Calculated properties

CeTe (Pm-3m) | LDA | net moment: 0.58 μB per atom
FeB (Pnma), (001) surface, 5.9 Å film | PBEsol | density of states within about 0.2 eV of the Fermi level: 0.606 states/eV per atom | spin polarisation near the Fermi level: -51.17 % | largest spin moment on one atom: 1.905 μB
CSi$_3$(100) slab (Fmm2), slab thickness = 8.5 Å | PBE | ionization potential: 4.88 eV
V$_2$B$_3$ (vanadium boride) (Cmcm) | PBE | lattice constant a: 3.036 Å | lattice constant b: 18.40 Å | lattice constant c: 2.978 Å [observed: a = 3.06, b = 18.429, c = 2.984 Å (diffraction, on the paper's own axes)]
B2 ScRh(110) slab (Pm$\bar{3}$m), slab thickness = 11.3 Å | PBEsol | work function: 4.05 eV
LiBiHfTiO$_6$ (R3) | LDA | calculated band gap: 2.58 eV
CdSnS$_2$ (cadmium tin sulfide) (R3m), 2D sheet, 3-layer stack | PBE+D3(BJ) (remark: doubtful) | ionization potential: 4.53 eV
SrCd$_2$P$_2$ (strontium cadmium phosphide) (P$\bar{3}$m1), (0001)-oriented surface, slab thickness = 22.0 Å | PBE | surface energy: 0.42 J/m²
LiAsSe$_2$(010) slab (Cc), slab thickness = 13.5 Å | revPBE+D3(BJ) (remark: doubtful: it includes the strain energy of another functional's geometry) | surface energy: 0.52 J/m²
Ca$_3$H$_2$I$_4$ (I4/mmm) | r²SCAN | lattice constant a: 9.051 Å | lattice constant c: 8.596 Å | density: 2.971 g/cm³ | mean distance to the nearest neighbour: 2.650 Å | shortest distance between two atoms: 2.149 Å
Mg$_2$SnSiO$_6$ (R3), B at the Si position, 1 out of 4 | PET-OMat-S (machine-learned potential) | substitution energy: 3.45 eV
SiGe$_2$N$_4$ (I$\bar{4}$2d) | PBE | static permittivity: 11.0
Al6NP2As3 (Cm) | r²SCAN | hole mass (harmonic mean over directions): 0.402 m_e
NbSSe, 2D sheet | HSE06 (remark: doubtful: this k-mesh is coarse for a metal) | work function: 4.69 eV
Ir$_3$Co$_3$Al$_2$ intermetallic (P$\bar{6}$m2), Ni at the Co position, 16.7% Ni doping | PBEsol | lattice constant a: 5.339 Å | lattice constant c: 4.105 Å | mean distance from the doped site to its 12 nearest neighbours: 2.616 Å | change in volume per atom: 0.185 %
chalcopyrite ZnGeP2 (I-42d), (110) surface, 5.8 Å film | HSE06 | ionization potential: 5.87 eV
WP (tungsten phosphide) (I4$_1$md), (100)-oriented surface, slab thickness = 6.4 Å | PBEsol | mean distance to the nearest neighbour: 2.380 Å | distance between the film's outermost nuclei: 5.091 Å | shortest distance between two atoms: 2.257 Å
GaAl$_4$P$_5$ (gallium aluminum phosphide) (I$\bar{4}$), (100)-oriented surface, slab thickness = 8.6 Å | MS2 (remark: doubtful: it includes the strain energy of another functional's geometry) | surface energy: 1.69 J/m²
ZnPS$_3$ (C2/m), neutral Zn antisite on the P site, 30-site supercell | PBE+D3(BJ) | calculated widest gap near the Fermi level: 0.874 eV | calculated gap between filled and empty levels: 0.000 eV [observed: undoped ZnPS3 (C2/m): band gap 3.5 eV]
Nb2O5 (Pbam) | PBE | shear modulus (Hill average): 20.06 GPa | Young's modulus (Hill average): 46.10 GPa [observed: Nb2O5 (P2/m): shear modulus 58.5 GPa (polycrystal, 295 K, sonic resonance); Nb2O5 (phase not stated): Young's modulus 180 GPa (298 K)]
IrPt3Si4 (Pm), Ga substituting for Si (site 1 of 4), 25% Ga | r²SCAN | lattice constant a: 5.495 Å | lattice constant b: 3.575 Å | lattice constant c: 6.144 Å | mean distance from the doped site to its 8 nearest neighbours: 2.624 Å | change in volume per atom: 1.734 %
ScVSi2S2 (P4mm), neutral Si-on-V antisite, 24-atom cell | r²SCAN | density of states within about 0.4 eV of the Fermi level: 0.270 states/eV per atom
PdNb$_2$O$_3$S$_3$ (Cm) | PBE+D3(BJ) | mean spacing of the layers: 5.498 Å
Zn$_2$SnGeN$_4$ (Pc) | r²SCAN | mean electron mass: 0.14 electron masses
In$_2$Si$_2$O$_7$ (C2/m), N at the O position (site 2 of 3), 7.14% N doping | PBE+D3 | net spin moment of the cell: 1 μB | largest spin moment on one atom: 0.736 μB
InTe-II(001) slab, slab thickness = 15.7 Å | PBE | work function: 4.52 eV
MgZnGeO$_4$ (C2/m) | HSE06@PBE | calculated band gap: 4.24 eV
CuPt-ordered GaAlAs$_2$(11$\bar{2}$0) slab, slab thickness = 6.0 Å | HSE06@PBE | electron affinity: 4.73 eV
MgCdSSe (P3m1) | r²SCAN | lattice constant a: 4.176 Å | lattice constant c: 6.816 Å
Pb$_2$SnSe$_2$Te(110) slab (I4/mmm), slab thickness = 6.1 Å | PBE (remark: doubtful: it includes the strain energy of another functional's geometry) | surface energy: 0.12 J/m²
rhombohedral Sb$_2$Se$_3$ (R$\bar{3}$m), 2D sheet, 3-layer stack | PBE+D3(BJ) | ionization potential: 5.07 eV [observed: Sb2Se3 (orthorhombic, Pbnm setting, Pnma): ionisation energy 5.13 eV ((100) face, XPS valence band edge and secondary electron cut-off)]
Ti$_3$NbN$_4$ (titanium niobium nitride) (R$\bar{3}$m), (11$\bar{2}$0)-oriented surface, slab thickness = 4.5 Å | LDA | surface energy: 3.21 J/m²